Calculated properties

According to PET-OMat-S (machine-learned potential), NaFe$_{2}$Sb$_{2}$ (I4/mmm, tetragonal) (-0.8% uniaxial strain along [100]) has an energy relative to the unstrained cell of 0.040 meV/atom and a uniaxial stress, positive in tension of -0.051 GPa.

According to PBEsol, La3In2Ga (P-3m1) (-0.8% biaxial strain in the (11-20) plane) has a density of states within about 0.2 eV of the Fermi level of 0.611 states/eV per atom, an energy relative to the unstrained cell of 1.366 meV/atom and a mean in-plane stress, positive in tension of -0.936 GPa.

At the r2SCAN level, BaNiCu$_{2}$ (R3m, rhombohedral) (+1% biaxial strain in the (0001) plane) shows a strain normal to the (0001) plane of -0.419 %.

According to SevenNet-0+D3(BJ) (machine-learned potential), HfSnS3Se (Pm) has a shear modulus (Hill average) of 18.02 GPa, a Young's modulus (Hill average) of 46.41 GPa and a Poisson's ratio (Hill average) of 0.288.

According to PET-OMat-S (machine-learned potential), KSc$_{2}$Cl$_{6}$ (P$\bar{3}$1m, trigonal) (remark: without LO-TO splitting) has a top optical phonon of 309 cm-1.

At the LDA level, ScCo$_{5}$ (P6/mmm, hexagonal) shows a net moment of 1.0 μB/atom.

According to r2SCAN, Sr$_{2}$OTe (P4/nmm, tetragonal) has a hole mass (harmonic mean over directions) of 0.711 m_e and a median energy of the optical transitions of 5.967 eV.

According to PBEsol, Ca2Ir4ZnPb3 (P-4m2) has an energy of formation of 0.0 eV/atom.

At the HSE06+D3 level, C$_{3}$H$_{3}$N$_{7}$O$_{3}$ (P$\bar{1}$, triclinic) (+1.6% biaxial strain in the (100) plane) shows a lattice constant a of 5.075 Å, a lattice constant b of 7.880 Å, a lattice constant c of 9.558 Å, a density of 1.707 g/cm³, a mean distance to the nearest neighbour of 1.192 Å and a shortest distance from H to its first shell of neighbours of 1.027 Å.

According to r2SCAN, Y$_{4}$BiS$_{3}$ (I4/mmm, tetragonal) has a density of 5.723 g/cm³, a mean distance to the nearest neighbour of 2.800 Å, a lattice constant a of 5.786 Å, a lattice constant c of 11.45 Å and a mean distance from the Bi site to its 6 nearest neighbours of 2.943 Å.

According to PBEsol, Mn$_{2}$Pd$_{4}$InSn (R$\bar{3}$m, rhombohedral) (spins alternating (10-10) planes) has a net moment of 0.0 μB/atom.

At the r2SCAN+D3(BJ) level, TiV$_{3}$In$_{2}$B$_{2}$ (P3m1, trigonal) (on the lattice of TiV3In2C2) shows a computed band gap of 0.0 eV.

According to SOGGA, Zn8Pb (I4/mmm) has a volume of 16 Å³/atom.

According to QSGW, CaBi2ZrO6 (R3) has a computed band gap of 5.1 eV.

At the PET-OMat-S (machine-learned potential) level, KNa4Br5 (Immm) shows an energy of formation of -1.7 eV/atom.

According to vdW-DF, V$_{5}$CuCo$_{4}$ (P4/mmm, tetragonal) (remark: doubtful: it includes the strain energy of another functional's geometry) has an energy of formation of 0.0 eV/atom.

According to HISS, RbKMoCl$_{4}$Br$_{2}$ (C2, monoclinic) has a net moment of 0.2 μB/atom.

According to MACE-MPA-0 (machine-learned potential), KLa$_{2}$NbO$_{6}$ (R3, rhombohedral) has a bulk modulus of 75 GPa.

According to r2SCAN+D3(BJ), SbAlI$_{6}$ (C2/m, monoclinic) has an energy of formation of -0.8 eV/atom.

At the r2SCAN level, BiS$_{2}$ (C2/m, monoclinic) shows a volume of 25 Å³/atom.

At the r2SCAN level, Ba$_{3}$GaAlSn$_{2}$ (Imm2, orthorhombic) shows a density of states within about 0.2 eV of the Fermi level of 0.318 states/eV per atom, a shear modulus (Hill average) of 22.38 GPa, a Young's modulus (Hill average) of 54.96 GPa, a Poisson's ratio (Hill average) of 0.228, a longitudinal speed of sound in a polycrystal of 3.572 km/s and a transverse speed of sound in a polycrystal of 2.120 km/s.

At the LAK level, wolframite-type GaTaO$_{4}$ shows an onset of strong absorption (10 per μm) of 4.792 eV, a reflectance at 589 nm of 13.72 %, a refractive index at 589 nm of 2.177, an extinction coefficient at 589 nm of 0.000, a refractive index at 193 nm of 2.149 and an extinction coefficient at 193 nm of 1.321.

According to PBEsol, SrHfS$_{3}$ (I4/mcm, tetragonal) has a lowest optical phonon at the zone centre (negative if imaginary) of -54.48 cm⁻¹.

At the MACE-MPA-0 (machine-learned potential) level, ordered Ba0.5Sr0.5PO3 (Cm, #8) (remark: without LO-TO splitting) shows a top optical phonon of 1074 cm-1.

At the SCAN0 level, MgPb$_{3}$TeS$_{2}$Se (P1, triclinic) (at 0.5 GPa) shows a computed smallest direct gap of 2.408 eV.

According to PBEsol, Ca$_{2}$RuRhO$_{6}$ (C2/m, monoclinic) has a density of states within about 0.2 eV of the Fermi level of 0.715 states/eV per atom.

According to N12, Ta$_{7}$Au$_{6}$ (R$\bar{3}$m, rhombohedral) has a density of states within about 0.4 eV of the Fermi level of 0.816 states/eV per atom.

At the CHGNet 0.3.0+D3(BJ) (machine-learned potential) level, B1 AlN (-1.5% uniaxial strain along [001]) shows a volume of 8 Å³/atom. Experimentally, unstrained AlN (P63mc) has a volume of 10.43 Å³/atom (diffraction).

At the PBEsol level, YScAu2Si2 (P3m1) (at 8 GPa) shows a density of states within about 0.2 eV of the Fermi level of 0.324 states/eV per atom.

According to r2SCAN+SOC, IrIn$_{2}$ (Fddd, orthorhombic) has a density of states within about 0.4 eV of the Fermi level of 0.530 states/eV per atom.

According to r2SCAN, Zr$_{2}$Ru$_{3}$CoSi$_{2}$Ge (Amm2, orthorhombic) has a density of 8.294 g/cm³, a mean distance to the nearest neighbour of 2.483 Å, a lattice constant a of 3.840 Å, a lattice constant b of 10.58 Å, a lattice constant c of 6.637 Å and a mean distance from the Co site to its 7 nearest neighbours of 2.608 Å.

According to PBEsol, MnPtS$_{2}$ (R$\bar{3}$m, rhombohedral) (spins ferromagnetic) has a lattice constant a of 3.084 Å, a lattice constant c of 21.70 Å, a density of 8.756 g/cm³ and a mean distance to the nearest neighbour of 2.245 Å.